{"formula": "Ga2Te4Se", "sg": "C2/m", "xc": "r²SCAN+D3(BJ)", "volume per atom [Å³/atom]": 31}
{"formula": "Mg2NiSO3", "sg": "Amm2", "xc": "DFT (r2SCAN)", "volume per atom [Å³/atom]": 11}
{"formula": "Co2PtRh12", "sg": "I4/m", "xc": "PET-OMat-S (machine-learned potential)", "volume per atom [Å³/atom]": 14}
{"formula": "MnPtRhPd6", "sg": "Cm", "xc": "DFT (r2SCAN)", "remark": "not the ground state", "volume per atom [Å³/atom]": 15}
{"formula": "Ru6CuRhAl16", "sg": "C2/m", "xc": "DFT (r2SCAN)", "volume per atom [Å³/atom]": 14}
{"formula": "CaIrCoSi2", "sg": "I-4m2", "xc": "PET-OMat-S (machine-learned potential)", "volume per atom [Å³/atom]": 16}
{"formula": "ZrTi2Sn2Se10", "sg": "C2/m", "xc": "r²SCAN+D3(BJ)", "volume per atom [Å³/atom]": 25}
{"formula": "Co3Ni", "sg": "Pmmn", "xc": "SevenNet-0 (machine-learned potential)", "volume per atom [Å³/atom]": 11}
{"formula": "SrCuInSe3", "sg": "P21/m", "xc": "DFT-PBEsol", "volume per atom [Å³/atom]": 24}
{"formula": "Os2AlInO8", "sg": "P-1", "xc": "DFT-PBEsol", "remark": "doubtful", "volume per atom [Å³/atom]": 11}
{"formula": "Nb2ReWSe8", "sg": "Cm", "xc": "r²SCAN+D3(BJ)", "volume per atom [Å³/atom]": 21}
{"formula": "ZnHg3Ge2Te8", "sg": "C2", "xc": "PET-OMAD-S (machine-learned potential)", "volume per atom [Å³/atom]": 31}
{"formula": "Cd3AlGa2Bi3Te3", "sg": "Cm", "xc": "DFT (r2SCAN)", "volume per atom [Å³/atom]": 34}
{"formula": "AuIn2", "sg": "I4/mcm", "xc": "DFT-PBEsol", "volume per atom [Å³/atom]": 22, "experiment": "AuIn2 (Fm-3m): volume 22.91 Å³/atom (diffraction)"}
{"formula": "Cu2CrSe4", "sg": "P-42m", "xc": "rev-vdW-DF2", "volume per atom [Å³/atom]": 22}
{"formula": "In4N2PSb", "sg": "P1", "xc": "DFT (r2SCAN)", "volume per atom [Å³/atom]": 22}
{"formula": "Ag4ZnIn2", "sg": "C2/m", "xc": "SG4", "volume per atom [Å³/atom]": 19}
{"formula": "YCuBC", "sg": "P4/nmm", "xc": "DFT (r2SCAN)", "volume per atom [Å³/atom]": 13}
{"formula": "NiTa2S6", "sg": "C2/m", "xc": "r²SCAN+D3(BJ)", "volume per atom [Å³/atom]": 19}
{"formula": "WMoSiGe3", "sg": "Amm2", "xc": "DFT (LDA)", "volume per atom [Å³/atom]": 14}
{"formula": "Rb2TeSeS4", "sg": "P1", "xc": "DFT-PBEsol", "volume per atom [Å³/atom]": 30}
{"formula": "Sr2ZnHgO4", "sg": "P2/m", "xc": "hybrid DFT (HSE06)", "volume per atom [Å³/atom]": 20}
{"formula": "Yb2OS2", "sg": "P2_1/c", "xc": "DFT (r2SCAN)", "volume per atom [Å³/atom]": 18}
{"formula": "K2CdSbH", "sg": "P2_1/m", "xc": "DFT-PBEsol", "volume per atom [Å³/atom]": 28}
{"formula": "Ba3Ga2GeSi", "sg": "C2/c", "xc": "DFT-PBEsol", "volume per atom [Å³/atom]": 30}
{"formula": "SbSe2", "sg": "P-1", "xc": "HSE06+D3", "volume per atom [Å³/atom]": 28}
{"formula": "KAuC2", "sg": "C2/m", "xc": "GAM", "volume per atom [Å³/atom]": 25}
{"formula": "Zr2Sn3S3Se7", "sg": "Cm", "xc": "rVV10", "volume per atom [Å³/atom]": 26}
{"formula": "TiSiGe", "sg": "Fdd2", "xc": "DFT-PBEsol", "volume per atom [Å³/atom]": 15}
{"formula": "Mn2Co", "sg": "I4_1/amd", "xc": "DFT (r2SCAN)", "remark": "not the ground state; doubtful: it relaxed to a cell whose proportions differ from the given one's by over 8%", "volume per atom [Å³/atom]": 14}
{"formula": "Rb2NaMnF6", "sg": "I4/mmm", "xc": "PET-OMat-S (machine-learned potential)", "volume per atom [Å³/atom]": 16, "experiment": "volume 15.15 Å³/atom (diffraction)"}
{"formula": "Cd2Hg2Zn4Se5S3", "sg": "Pm", "xc": "DFT-PBEsol", "volume per atom [Å³/atom]": 24}